Computed values

With r2SCAN meta-GGA, we obtain for AlYIn₂O₆ (P3m1) (P = 9 GPa) a lattice constant a of 3.375 Å, a lattice constant c of 11.48 Å, a density of 6.474 g/cm³, a mean distance to the nearest neighbour of 2.067 Å and a mean distance from the Al site to its 7 nearest neighbours of 2.153 Å.

Calculations on Sn₅Ge₃O₈ (P4mm) (P4mm ordering, 50% unlike pairs) with rVV10 yield an electron effective mass of 0.30 electron masses.

With DFT (PBE), we obtain for Re₂N (P6₃/mmc) a lattice constant a of 2.855 Å, a lattice constant c of 9.858 Å, a density of 18.44 g/cm³ and a mean distance to the nearest neighbour of 2.177 Å. As measured, Re2N (P63/mmc) has a = 2.83, c = 9.88 Å (synchrotron powder X-ray diffraction).

With r2SCAN meta-GGA, we obtain for Ge2Sb2S5 (Cm) a volume of 24.0 Å³ per atom.

With r2SCAN+rVV10, we obtain for PbHgS₂ (P6̄m2) a formation energy of -0.22 eV per atom.

With PBE+D3(BJ), we obtain for HfSnO4 (P-3m1) (+2% biaxial strain in the (0001) plane) a volume of 14.2 Å³ per atom.

With DFT (PBEsol), we obtain for Ba₃HfTi₂O₉ (Amm2) ([001] axis strained uniaxially by +1.2%) an energy relative to the unstrained cell of 1.017 meV/atom and a uniaxial stress, positive in tension of 2.279 GPa.

With DFT (PBEsol), we obtain for RuNiSi2 (P4/mmm) a lattice constant a of 2.908 Å, a lattice constant c of 5.512 Å, a density of 7.694 g/cm³, a mean distance to the nearest neighbour of 2.453 Å, a shortest distance from Si to its first shell of neighbours of 2.430 Å and a longest distance from Si to its first shell of neighbours of 2.920 Å.

With DFT (PBEsol), we obtain for Cu4InGa3O8 (P-3m1) (-2% biaxial strain in the (10-10) plane) (remark: doubtful) a hole mass (harmonic mean over directions) of 3.506 m_e.

Calculations on NbMo₂TaS₈ (P6̄m2) with DFT-LDA yield a volume of 17.7 Å³ per atom.

Calculations on half-Heusler LuPtBi (F-43m) with DFT-LDA yield a formation energy of -1.01 eV per atom.

With DFT (PBEsol), we obtain for ScBN₂ (P3m1) (remark: without LO-TO splitting) a highest zone-center phonon of 1064 cm⁻¹.